Calculated properties

With LDA, we obtain for KV4O10 [Cmcm] a cell length a of 3.628 Å, a b-axis lattice constant of 11.246 Å and a c-axis lattice parameter of 18.248 Å. Experimentally, it has a = 3.678, b = 11.612, c = 18.633 Å (diffraction, on the paper's own axes).